{"compound": "tetradymite (Bi₂Te₂S)", "method": "DFT (r2SCAN)", "clamped-ion dielectric permittivity ε(∞)": 17.80}
{"compound": "cubic Na₄Al₃Ti₃O₁₂Cl", "space_group": "#218", "method": "DFT (r2SCAN)", "ΔHf [eV/atom]": -2.94}
{"compound": "SrBiS2Br", "space_group": "Pnma", "method": "DD-r²SCANH with spin-orbit coupling", "Eg^dir − Eg (DD-r2SCANH) [eV]": 0.00}
{"compound": "PbCuScS3", "space_group": "Cmcm", "method": "r²SCAN+rVV10", "volume [Å³/atom]": 19.6}
{"compound": "SrMgF4", "space_group": "Cmc21", "method": "DFT (r2SCAN)", "computed min. direct gap [eV]": 7.77}
{"compound": "monoclinic LiNiO₂", "space_group": "#14", "method": "DFT (r2SCAN)", "ΔHf [eV/atom]": -1.55, "measured": "LiNiO2 (R-3m): formation enthalpy -593.2 kJ/mol (powder, 298 K, high-temperature oxide melt drop solution calorimetry)"}
{"compound": "rhombohedral AcHO", "space_group": "#166", "method": "r²SCAN+D4", "ΔHf [eV/atom]": -2.39}
{"compound": "tetragonal CaBiI", "space_group": "#129", "method": "rev-vdW-DF2", "magnetization M [μB/atom]": 0.00}
{"compound": "tetragonal Bi₅F", "space_group": "#119", "method": "r²SCAN+rVV10, for the best-conducting or the mean polarisation", "lowest plasmon energy for the electric field along the most conductive direction or averaged over directions [eV]": 5.24}
{"compound": "tetragonal LiLaSb₂", "space_group": "#129", "method": "DFT (r2SCAN)", "ΔHf [eV/atom]": -1.06}
{"compound": "hexagonal BaNb₃O₆", "space_group": "#189", "method": "PET-MAD, harmonic, on a structure that the potential relaxed and DFT didn't", "minimum optical mode frequency at Γ from a machine-learning force field (MLFF, imaginary modes negative) [cm^-1]": 81, "maximum phonon frequency at Γ from a machine-learned interatomic potential (no NAC) [cm^-1]": 660, "minimum phonon frequency over cell-doubling q-points with a machine-learned interatomic potential (negative values denote imaginary frequencies) [cm^-1]": 41, "largest imaginary phonon frequency from a machine-learning potential (given as negative, 0 if none) [cm^-1]": 0, "highest phonon frequency from a machine-learned interatomic potential [cm^-1]": 684, "average phonon frequency from a machine-learning interatomic potential [cm^-1]": 350}
{"compound": "orthorhombic CaLaO(BO₃)", "space_group": "#62", "method": "DFT (r2SCAN)", "volume [Å³/atom]": 14.4}
{"compound": "orthorhombic I", "space_group": "#63", "method": "r²SCAN+rVV10", "flat-surface solar absorptance [%]": 54, "localised surface plasmon Q factor (−ε1/ε2) for 633 nm light": 11.60, "optical reflectivity at a wavelength of 633 nm [%]": 35}
{"compound": "triclinic Li₆Zr₄S₁₁", "space_group": "#2", "method": "DFT (r2SCAN)", "ΔHf [eV/atom]": -1.70}
{"compound": "LiYZnPo3", "space_group": "Cmc21", "method": "r²SCAN+rVV10", "ΔHf [eV/atom]": -0.86}
{"compound": "rock salt LaS", "space_group": "#225", "method": "DFT (r2SCAN)", "electrical resistivity due to phonon scattering at room temperature in the direction of highest conductivity, calculated with r²SCAN [μΩ·cm]": 17.22}